Simulation summary

Calculations on PbCdSSe in P3m1 with HSEsol yield a calculated band gap of 1.53 eV.
Calculations on Sr2Ga3Al5 in P2 with TPSS yield a calculated band gap of 0.00 eV.
Calculations on VSiC2 in P3m1 (-1.6% biaxial strain in the (0001) plane) with PBEsol yield a calculated band gap of 0.00 eV.
Calculations on VO2F in P4/mmm (on the lattice of NbO2F) with LDA yield a calculated band gap of 0.00 eV.
With LDA, we obtain for SrCaZrTiO6 in I-4 (+2% [100] uniaxial strain) a calculated band gap of 2.83 eV.
With PBE0@PBE, we obtain for Ge4SSe2Te in Pm (uniaxial [100] strain of +2%, laterally clamped) a calculated band gap of 1.85 eV.
With HSE06, we obtain for PtS2 in P63/mmc a calculated band gap of 0.00 eV. Experiment gives PtS2 (P-3m1) a band gap of 0.95 eV.
With r²SCAN, we obtain for LiI in Fm-3m (at 3 GPa) (remark: doubtful) a calculated band gap of 5.09 eV. In the lab, LiI (rock salt, Fm-3m) at ambient pressure shows a band gap of 6.1 eV (mostly low-temperature values).
Calculations on InGa2N3 in P63mc with LDA yield a calculated band gap of 0.63 eV.
With PBE, we obtain for GaAl2 in I4/mmm (at 5 GPa) a calculated band gap of 0.00 eV.
Calculations on In6WO12 in R-3 with HSE06@PBE yield a calculated band gap of 3.58 eV.
Calculations on Ge2N2O in Cmc21 (+3% uniaxial strain along [010], other dimensions held) with HSE06@PBE yield a calculated band gap of 3.97 eV.
With HSE06@PBE, we obtain for a 2D sheet of AlTe a calculated band gap of 2.11 eV.
With PBE0@PBE, we obtain for GeSi3O8 in C2/m (under biaxial strain of +3% in the (100) plane, other dimensions fixed) a calculated band gap of 5.37 eV.
With GW (G₀W₀@PBE), we obtain for CdTe a calculated band gap of 1.32 eV. When CdTe (F-43m) is measured, the band gap is 1.44 eV.
Calculations on M'-type YTaO4 with r²SCAN yield a calculated band gap of 4.54 eV. Experimentally, it has an optical gap of 5.1 eV (at an unstated temperature, from absorption and luminescence, on a powder).
With PBEsol+D3, we obtain for Ge2CO6 in C222 (on the lattice of Si2CO6) a calculated band gap of 4.08 eV.
With PBE+D3(BJ), we obtain for SnGe3Si2N8 in Pm (biaxial ε∥ = +0.5%, (001) plane) a calculated band gap of 2.20 eV.
Calculations on GeBi2Sb2S7 in P3m1 with TASK yield a calculated band gap of 1.14 eV.
With HSE06, we obtain for a 2D sheet of ScSbSe2Te a calculated band gap of 1.62 eV.
Calculations on In4Se3S in R3m (external pressure of 1 GPa) with HSE06 yield a calculated band gap of 0.80 eV.
Calculations on 2H-GaS (biaxial ε∥ = +1.5%, (0001) plane) with GW (G₀W₀@PBE) yield a calculated band gap of 2.23 eV. Experiment gives unstrained GaS (P63/mmc) a band gap of 2.5 eV.
With GW (G₀W₀@PBE), we obtain for ZrO2 in P42/nmc (+2% biaxial strain in the (110) plane, other dimensions held) a calculated band gap of 5.43 eV. When unstrained ZrO2 (tetragonal, P42/nmc) is measured, the band gap is 5.8 eV.
With HSE06, we obtain for wurtzite InAs in P63mc a calculated band gap of 0.22 eV. When InAs (wurtzite, P63mc) is measured, the band gap is 0.44 eV (nanostructure, 300 K, polarized photocurrent spectroscopy).